[DFT (r2SCAN)] zinc blende AlAs, biaxially strained by -3% in the (001) plane, cell otherwise fixed: strain energy E_s = 23.98 meV atom⁻¹, mean in-plane normal stress in the tension-positive convention = -5.907 GPa
[DFT (PBEsol)] GaBP2 (No. 115): Hill shear modulus = 83.70 GPa, Hill Young's modulus E_H = 202.8 GPa, elastic tensor component C11 = 233.2 GPa, elastic tensor component C12 = 35.30 GPa, elastic tensor component C13 = 72.72 GPa
[DFT (r2SCAN)] Cs5NaSe3 (No. 189): volume per atom = 46 A^3/atom
[DFT (PBEsol)] zinc blende InAs (remark: without LO-TO splitting): maximum zone-center phonon frequency (no LO-TO splitting) = 209 cm-1 [experiment: highest zone-centre phonon 217.4 cm⁻¹ (zincblende, 300 K, polarized micro-Raman)]
[PBE+D3(BJ)] PtS2 (P-3m1): bulk modulus B_0 = 61 GPa
[DFT (r2SCAN)] Heusler TiCo2Mn (remark: doubtful): Debye temperature from elastic constants = 515.4 K
[SevenNet-0+D3(BJ) (machine-learned potential)] Y2InN3 (No. 71): Hill shear modulus = 75.61 GPa, Hill Young's modulus E_H = 194.5 GPa, Poisson's ratio from the Hill-averaged bulk and shear moduli = 0.286, longitudinal wave velocity of the polycrystalline aggregate = 6.169 km/s, v_t (polycrystal) = 3.377 km/s, Debye temperature from elastic constants = 465.5 K
[DFT (PBEsol)] ordered KCl0.5Br0.5 (No. 166): total (electronic + ionic) dielectric constant = 5